DFT results

We ran r2SCAN+D4 on Ag1 Cu1 F6 in R-3, no. 148 (+1.2% biaxial strain in the (11-20) plane) and found that its volume per atom is 12 Å3/atom.
We ran DFT (LDA) on Ga1 N1 Ti2 in R3m, no. 160 and found that its volume per atom is 12 Å3/atom.
When Br3 I1 Pd2 S2 in Pm, no. 6 is calculated with DFT-r2SCAN (remark: doubtful: it includes the strain energy of another functional's geometry), the formation energy from the elements is -0.3 eV atom⁻¹.
When β-BeO (+1% uniaxial strain along [001]) is calculated with DFT-r2SCAN, the volume per atom is 7 Å3/atom. As measured, unstrained BeO (P42/mnm) has a volume of 6.97 Å³/atom (diffraction).